First-principles data

PdSn2 (space group I41/acd) was studied in PET-MAD (a learned potential that was trained on r2SCAN), at its own relaxed structure and not DFT's, where its volume equals 22.0 Å³ per atom. Measurements on PdSn2 (I41/acd) find a volume of 21.37 Å³/atom (diffraction).

Rb$_{5}$Li$_{6}$B$_{11}$O$_{22}$ (space group C2) was studied in r2SCAN0, where its volume equals 12.2 Å³ per atom. In the lab, it shows a volume of 12.34 Å³/atom (153 K, diffraction).

Within HSE06 hybrid DFT, C15 ScAl$_{2}$ (space group Fd$\bar{3}$m) is found to have a volume of 18.0 Å³ per atom.

chalcopyrite CdSnP$_{2}$ was studied in HSEsol, where its volume equals 24.8 Å³ per atom.

Within r2SCAN meta-GGA, WCl$_{4}$ (space group C2/m) is found to have a volume of 24.7 Å³ per atom.

Within HSE06 hybrid DFT, CuP2 (space group P21/c) is found to have a volume of 16.2 Å³ per atom. Experimentally, CuP2 (P21/c) has a volume of 16.14 Å³/atom (diffraction).

Within SCAN, Li$_{2}$WO$_{4}$ (space group R$\bar{3}$) is found to have a volume of 13.4 Å³ per atom. In the lab, it shows a volume of 13.61 Å³/atom (diffraction).

B2 RuAl (space group Pm$\bar{3}$m) was studied in r2SCAN, at 300 K with vibrations, where its volume equals 13.4 Å³ per atom. In the lab, it shows a volume of 13.39 Å³/atom (diffraction).

Within r2SCAN+D3, Heusler Ni$_{2}$VGa is found to have a volume of 11.6 Å³ per atom. Measurements on it find a volume of 12.23 Å³/atom (diffraction).

cubic CsSnCl3 (space group Pm-3m) was studied in MS2, where its volume equals 35.1 Å³ per atom. Experimentally, CsSnCl3 (Pm-3m) has a volume of 33.35 Å³/atom (diffraction).

CsCl-type LaAg (space group Pm$\bar{3}$m) was studied in DFT (PBEsol), where its volume equals 26.4 Å³ per atom. As measured, LaAg (Pm-3m) has a volume of 26.58 Å³/atom (diffraction).

MgBr$_{2}$ (space group P$\bar{3}$m1) was studied in r2SCAN0, where its volume equals 27.8 Å³ per atom.

Within optB86b-vdW, Os2Si3 (space group Pbcn) is found to have a volume of 14.2 Å³ per atom. Experimentally, it has a volume of 13.74 Å³/atom (diffraction).

Within AM05, EuF$_{2}$ (space group Fm$\bar{3}$m) is found to have a volume of 16.2 Å³ per atom. Experimentally, it has a volume of 16.23 Å³/atom (diffraction).

Within revTPSS, Cr3Si-type Nb$_{3}$Al is found to have a volume of 17.1 Å³ per atom.

KCu$_{4}$AsS$_{4}$ (space group P2$_{1}$) was studied in rev-vdW-DF2, where its volume equals 19.4 Å³ per atom. Experiment gives KCu4AsS4 (P21) a volume of 19.65 Å³/atom (293 K, diffraction).